Simulation summary

Task: estimate the PBEsol, at 300 K with vibrations result for zirconium carbide (Zr3C2) (C2/c).
Answer: finite-temperature volume V at 300 K (DFT-PBEsol, vibrations included) 15.41 Å³/atom

Task: estimate the r2SCAN result for lithium nickel silicide (LiNiSi2) (Fm-3m).
Answer: volume 11.9 Å³/atom

Task: estimate the HSE06 result for germanium diiodide (GeI2) (P63/mmc).
Answer: calculated band gap Eg 2.15 eV
Experimentally, GeI2 (P-3m1) has a band gap of 2.59 eV (optical measurement).

Task: estimate the perturbation theory for the dielectric response (r2SCAN) result for bismuth triiodide (BiI3) (P-31m).
Answer: clamped-ion dielectric constant ε∞ for polaron modeling 6.09

Q: What does HSE06 give for KLi2YF6 (Fm-3m)?
A: The electronic part of the relative permittivity (εel) is 2.42, the wavenumber of the lowest optical phonon at the Γ point is -257 cm⁻¹ and the highest zone-centre phonon wavenumber with the longitudinal-optical (LO) correction is 631 cm⁻¹.

Task: estimate the r2SCAN+rVV10 with independent particles and HSE06's gap result for RbAuBr3 (C2/m) (remark: on HSE06's gap).
Answer: theoretical maximum solar cell efficiency for a film 30 nm thick 16.2 % and linear absorption coefficient at a wavelength of 589 nm 34.35 per μm

Task: estimate the PBEsol result for CaNi2B2N (I4/mmm).
Answer: ρ(300 K) 25.6 μΩ·cm

Task: estimate the r2SCAN+rVV10 result for calcium zirconium borate (CaZr(BO3)2) (R-3c).
Answer: net magnetic moment μ 0.00 μB per atom

Task: estimate the r2SCAN, from the optical spectrum result for BaInSn4 intermetallic (P6/mmm).
Answer: conduction-electron plasma energy 6.46 eV

Task: estimate the at 0 K, r2SCAN result for lithium aluminum molybdate (LiAlMo2O8) (C2).
Answer: largest clamped electro-optic coefficient 1.42 pm/V, maximum clamped electro-optic figure of merit n³r 4.5 pm/V and largest clamped electro-optic figure of merit n³r/ε with ε along the field 1.31 pm/V

Task: estimate the r2SCAN+rVV10 result for MoAsTe (P63/mmc).
Answer: net magnetic moment μ 0.00 μB per atom

Task: estimate the r2SCAN+rVV10 result for La3Ge2Cl3 (C2/m).
Answer: heat of formation -1.91 eV per atom

Task: estimate the r2SCAN+rVV10 result for Sc2CBr2 (R-3m).
Answer: calculated band gap Eg 0.98 eV

Task: estimate the r2SCAN result for sulvanite-type copper vanadium selenide.
Answer: lattice thermal conductivity along the most conductive direction at 300 K (BTE, r2SCAN) 7.08 W/m-K, phonon mean free path at which the normalized cumulative κL reaches 0.5 (BTE with r2SCAN, T = 300 K) 109.0 nm, average LTC at 300 K excluding isotope scattering, from r2SCAN Boltzmann transport calculations 7.25 W/m-K and four-phonon scattering fraction for heat-carrying modes at 300 K from the Boltzmann transport equation with r2SCAN 13 %

Q: What does r2SCAN+rVV10 give for KNa2PO4 (I-42m)?
A: The wavenumber of the lowest optical phonon at the Γ point is 137 cm⁻¹ and the highest zone-centre phonon wavenumber with the longitudinal-optical (LO) correction is 1083 cm⁻¹.

Task: estimate the r2SCAN+rVV10 result for rubidium germanium iodide (RbGeI3) (P212121).
Answer: heat of formation -0.89 eV per atom

Q: What does optB86b-vdW give for AuSiP (P-6m2)?
A: The net magnetic moment μ is 0.00 μB per atom.

Q: What does at 0 K, PBEsol give for GeAsH (P3m1)?
A: The largest clamped electro-optic coefficient is 2.68 pm/V, the max. n³r^S is 31.8 pm/V and the largest clamped electro-optic figure of merit n³r/ε with ε along the field is 6.06 pm/V.

Task: estimate the r2SCAN result for Mo2Ni3Ga8 intermetallic (I-43d).
Answer: transport spin polarization (negative if minority spins dominate) 0.0 %, minimum plasma frequency over all directions 0.91 eV, largest principal plasma frequency 0.91 eV, ρλ 113.3 10⁻¹⁶ Ω m², best-axis ρλ product 113.3 10⁻¹⁶ Ω m² and resistivity scaling figure of merit ρ0 × λ (worst axis) 113.3 10⁻¹⁶ Ω m²

Q: What does r2SCAN give for MoI2F6 (Cmmm)?
A: The lowest plasma energy ħω_p over all polarisations is 0.12 eV, the solar absorptivity of a planar surface is 54 %, the plasmonic quality factor −ε1/ε2 at 633 nm is 2.00, the power reflection coefficient at 633 nm is 35 % and the variation of reflectance R with polarisation at 633 nm is 95 points.

Q: What does isotropic Eliashberg theory in r2SCAN give for Na2Au3Sn intermetallic (R-3m)?
A: The isotropic Eliashberg Tc is 0.3 K.

Q: What does r2SCAN give for HfNb3GaC3 (P3m1)?
A: The minimum plasma frequency over all directions is 1.01 eV, the largest principal plasma frequency is 1.25 eV, the square root of the Fermi-surface average of v_F² is 3.14 10⁵ m/s, the ρλ is 117.9 10⁻¹⁶ Ω m², the best-axis ρλ product is 105.4 10⁻¹⁶ Ω m² and the resistivity scaling figure of merit ρ0 × λ (worst axis) is 154.5 10⁻¹⁶ Ω m².

Task: estimate the isotropic Eliashberg theory in PBEsol result for Li2Al intermetallic (Cmcm).
Answer: isotropic Eliashberg Tc 0.0 K

Q: What does PBEsol give for KCu2Se2 (I4/mmm)?
A: The net magnetic moment μ is 0.00 μB per atom.